Calculated properties

formula; symmetry; case; observed; theory; remark; result
Ga4Se3Te3; P2/m; -; -; DFT (PBE); -; density of states within about 0.2 eV of the Fermi energy 0.309 states/eV per atom
iron (Fe); Fm3̄m; -; "Fe (Im-3m): shear modulus = 78 GPa (polycrystal, 300 K); Fe (bcc, Im-3m): Young's modulus = 200 GPa (average)"; SCAN; -; "density of states within about 0.2 eV of the Fermi energy 1.546 states/eV per atom; average vF 3.827 10⁵ m/s; Hill shear modulus 210.3 GPa; Hill-averaged Young's modulus 526.1 GPa; elastic stiffness coefficient c11 502.7 GPa; elastic stiffness coefficient c12 276.2 GPa"
HfTi3; Pmmm; -; -; DFT (LDA); -; "density of states within about 0.2 eV of the Fermi energy 1.720 states/eV per atom; average vF 2.715 10⁵ m/s"
Ta₂CN; P6̄m2; ε_[0001] = +2.4%, uniaxial; -; SCAN; -; "density of states within about 0.2 eV of the Fermi energy 0.489 states/eV per atom; average vF 4.072 10⁵ m/s; total energy per atom referenced to zero strain 14.90 meV per atom; uniaxial stress σ (positive in tension) 17.97 GPa"
Ni₂PdCoFe₆; P4mm; uniaxially strained by +3% along [100], zero transverse strain; -; DFT (PBEsol); -; "density of states within about 0.2 eV of the Fermi energy 0.935 states/eV per atom; DOS spin polarization near EF -55.29 %; largest on-site spin moment 2.832 Bohr magnetons; uniaxial stress σ (positive in tension) 6.993 GPa"
CoRuSi₄; P4/mmm; at 4 gigapascals; -; DFT (PBEsol); -; density of states within about 0.2 eV of the Fermi energy 0.412 states/eV per atom
La2Sc2PbSi; I4mm; -; -; DFT (PBEsol); -; density of states within about 0.2 eV of the Fermi energy 1.400 states/eV per atom
GeSiCSn; Pmm2; -; -; rSCAN; -; "density of states within about 0.2 eV of the Fermi energy 0.263 states/eV per atom; average vF 8.583 10⁵ m/s"
NbHf₄N₅; I4/mmm; -; -; DFT (LDA); doubtful; density of states within about 0.2 eV of the Fermi energy 0.328 states/eV per atom
BAlSb2; R3m; -; -; vdW-DF-C09; -; density of states within about 0.2 eV of the Fermi energy 0.038 states/eV per atom
MoAl; R-3m; -; -; revPBE; -; "density of states within about 0.2 eV of the Fermi energy 0.650 states/eV per atom; average vF 5.693 10⁵ m/s"
Sb4As3I3; C2/m; -; -; DFT (LDA); -; density of states within about 0.2 eV of the Fermi energy 0.445 states/eV per atom
FeSi; Fm-3m; -; -; LAK; not the ground state; "density of states within about 0.2 eV of the Fermi energy 0.843 states/eV per atom; average vF 5.816 10⁵ m/s; DOS spin polarization near EF -47.85 %; largest on-site spin moment 2.683 Bohr magnetons"
tungsten phosphide (WP); F4̄3m; -; -; WC; -; "density of states within about 0.2 eV of the Fermi energy 1.411 states/eV per atom; average vF 3.372 10⁵ m/s"
TiRbSSe; Pmm2; keeping the KTiSSe lattice; -; DFT (r2SCAN); -; "density of states within about 0.2 eV of the Fermi energy 0.336 states/eV per atom; average vF 1.231 10⁵ m/s; DOS spin polarization near EF 98.45 %; largest on-site spin moment 0.771 Bohr magnetons"
Nb5CN4; R-3m; at 3 GPa; -; DFT (PBEsol); -; density of states within about 0.2 eV of the Fermi energy 0.425 states/eV per atom